GdPd2Al3 (P6/mmm): theory against experiment

Volume: expt.: 17.60 Å³/atom (diffraction) | calculated: PBEsol 17.35 Å³/atom; mBEEF 17.45 Å³/atom; SevenNet-l3i5 (machine-learned potential) 18 Å³/atom; HSE06 17.7 Å³/atom; r2SCAN 17.63 Å³/atom; PBE 17.96 Å³/atom
Lattice constant a: expt.: 5.392 Å (diffraction) | calculated: PBEsol 5.357 Å
Lattice constant c: expt.: 4.194 Å (diffraction) | calculated: PBEsol 4.19 Å